With GGA-PBEsol, we obtain for Li_Zn in rock-salt zinc oxide (1 in 16) a lattice parameter a of 4.257 Å, a mean dopant–neighbour distance over the 6 closest atoms of 2.168 Å and an atomic volume change ΔΩ/Ω_0 of -1.181 %.
With GGA-PBE, we obtain for CoCuSi2(100) surface [Pmn21, no. 31] (10.2 Å film) (remark: doubtful: it includes the strain energy of another functional's geometry) a specific surface energy of 1.7 J m-2.
In experiments on the (11-20) surface of ScB2 (P6/mmm), the work function is 5 eV (single crystal, (11-20) face, synchrotron X-ray photoemission). Calculations on the (11-20) surface of AlB2-type ScB2 [P6/mmm] (10.9 Å film) with LDA yield a WF of 3.9 eV.
With GGA-PBEsol, we obtain for CoCu [P-6m2, no. 187] a lattice parameter a of 2.457 Å, a lattice constant c of 4.169 Å, a ρ of 9.330 g/cm^3, an average nearest-neighbour interatomic distance of 2.457 Å and a shortest nearest-neighbor distance of 2.457 Å.
Measurements on bulk Ag2F (hexagonal, P-3m1) find a band gap of 0 eV (a metal, no gap). Calculations on silver subfluoride(11-20) surface [P-3m1, no. 164] (7.2 Å film) with GGA-PBE yield a theoretical bandgap energy of 0.0 eV.
In experiments on CeAlSi (I41md), the ordered moment is 1.2 μB (single crystal, for Ce, 1.4 K, single-crystal neutron diffraction). Calculations on CeAlSi [I41md] with PBE+D3 yield an electronic density of states near the Fermi level (within about 0.2 eV) of 1.963 states/eV per atom, a spin polarization around the Fermi energy of 64.84 % and a maximum site-projected spin moment of 0.594 Bohr magnetons.
Calculations on a sheet of ThTe2I2 [C2/m] (1 layer) with r2SCAN+D3(BJ) yield an average nearest-neighbour interatomic distance of 2.999 Å, a vertical distance between the top and bottom atoms of 4.948 Å, a lattice parameter a of 7.767 Å and a unit-cell edge length b of 14.33 Å.
Calculations on Nb4C2PS [P-6m2, no. 187] with PET-OMAD-S (machine-learned potential) yield a stiffness matrix element C44 of 143.9 GPa.
Calculations on MgZnPI(11-20) surface [P3m1, no. 156] (8.5 Å film) with optB88-vdW (remark: doubtful: it includes the strain energy of another functional's geometry) yield a specific surface energy of 0.5 J m-2.
With HSE06@PBE, we obtain for neutral V_S (site 4 of 4) in ordered Mo0.75W0.25S2 [Imm2, no. 44] (24-atom cell) a theoretical width of the largest electronic gap close to E_F of 0.908 eV and a theoretical gap between the highest occupied and lowest unoccupied levels of 0.908 eV.
With GGA-PBEsol, we obtain for neutral V_Se (site 3 of 4) in MnBi2Se4 [P-1, no. 2] (28-atom cell, from the pure elements) (remark: not the ground state) an E_f of 1.9 eV.
With GGA-PBEsol, we obtain for Hf2TiC3(001) surface [Immm, no. 71] (9.6 Å film) an average nearest-neighbour interatomic distance of 2.160 Å, a slab thickness d between the centres of the outermost atoms of 7.739 Å and a shortest nearest-neighbor distance of 2.110 Å.
Calculations on lanthanum nickel borocarbide [I4/mmm, no. 139] with GGA-PBE yield a theoretical bandgap energy of 0.0 eV.
With HSE, we obtain for C_P (site 1 of 2) in boron phosphide [P3m1, no. 156] (1 in 18) (remark: doubtful) a total spin magnetic moment of the cell of 0.000 Bohr magnetons and a maximum site-projected spin moment of 0.000 Bohr magnetons.
Calculations on SrTaNO2(010) surface [Pmc21, no. 26] (5.7 Å film) with r²SCAN (remark: doubtful: it includes the strain energy of another functional's geometry) yield a specific surface energy of 1.3 J m-2.
Calculations on the (100) surface of KZn2Ga2 [P4/nmm] (4.4 Å film) with GGA-PBE yield a WF of 2.9 eV.
Calculations on ordered Ga0.8Al0.2N [I-4, no. 82] with GGA-PBEsol yield a wavenumber of the lowest-lying optical phonon at the Brillouin zone centre (negative if imaginary) of 191.4 1/cm.
With GGA-PBEsol, we obtain for orthorhombic nickel monosilicide(001) surface [Pnma, no. 62] (5.5 Å film) an average nearest-neighbour interatomic distance of 2.228 Å, a slab thickness d between the centres of the outermost atoms of 4.005 Å and a shortest nearest-neighbor distance of 2.208 Å.
With LDA, we obtain for InGaNAs(11-20) surface [R3m, no. 160] (3.6 Å film) (remark: doubtful: it includes the strain energy of another functional's geometry) a specific surface energy of 0.1 J m-2.
With PBE+D3(BJ), we obtain for Al2Se2ClBr [Pmm2, no. 25] (under -1.2% of biaxial strain in the (001) plane (on the ordered crystal's own axes)) a lattice parameter a of 3.487 Å, a unit-cell edge length b of 5.110 Å and a lattice constant c of 7.498 Å.
With r²SCAN, we obtain for Ta_Ir in calcium iridate [Cmcm, no. 63] (1 in 6) (remark: doubtful: it includes the strain energy of another functional's geometry) a ΔE_sub of -7.3 eV.
Experimentally, undoped SiO2 (amorphous, fused silica) has a band gap of 8.9 eV. Calculations on neutral V_O (site 2 of 2) in silica [P6322, no. 182] (36-atom cell) with GGA-PBEsol yield a theoretical width of the largest electronic gap close to E_F of 5.386 eV and a theoretical gap between the highest occupied and lowest unoccupied levels of 5.386 eV.
With r²SCAN, we obtain for rutile tin dioxide(100) surface (4.8 Å film) (remark: doubtful: it includes the strain energy of another functional's geometry) a specific surface energy of 1.5 J m-2.
Calculations on α-lithium gallate(11-20) surface [R-3m, no. 166] (7.2 Å film) with LDA yield an average nearest-neighbour interatomic distance of 1.903 Å, a slab thickness d between the centres of the outermost atoms of 5.720 Å and a shortest nearest-neighbor distance of 1.813 Å.
Calculations on KAgO [I4/mmm, no. 139] with HSE yield a theoretical bandgap energy of 3.0 eV.
Calculations on the (100) surface of TiTaSi2 [Immm] (3.6 Å film) with GGA-PBE yield a WF of 3.7 eV.
Calculations on L12 CuNi3 with MACE-MPA-0 (machine-learned potential) yield a K_0 of 181 GPa.
In the lab, MnPdGe (P-62m) shows a volume of 15.17 Å³/atom (diffraction). With LDA, we obtain for MnPdGe [P-62m, no. 189] a volume per atom of 14 Å^3/atom.
With HSE06@PBE, we obtain for ordered Ba0.5Sr0.5F2(11-20) surface [R-3m, no. 166] (8.6 Å film) an electron affinity χ of 0.8 eV.
Calculations on Zn2GeP2Cl2 [C2] with MACE-MPA-0+D3(BJ) (machine-learned potential) yield a ΔE_f of -0.3 eV atom⁻¹.
With GGA-PBEsol, we obtain for HgZnSnSe4 [I-4, no. 82] a hole eff. mass (directional harmonic avg.) of 0.188 m_0.
Calculations on Ga substituting for Sn (next to 3 S and 3 Te) in Sn2S2SeTe [P3m1] (under +1% of biaxial strain in the (0001) plane (on the ordered crystal's own axes), 25% Ga) with LDA yield an electronic density of states near the Fermi level (within about 0.4 eV) of 0.262 states/eV per atom.